| formula | space group | observed | theory | average volume per atom [Å3/atom] |
|---|---|---|---|---|
| L21 Pd2TiIn | - | - | r²SCAN+rVV10 | 16.2 |
| LaNi | Cmcm | - | B3LYP | 24.1 |
| NaBrO3 | P213 | volume 15.09 Å³/atom (diffraction) | SCAN | 14.5 |
| corundum-type Mg4Ta2O9 | - | volume 10.82 Å³/atom (diffraction) | HSEsol | 10.6 |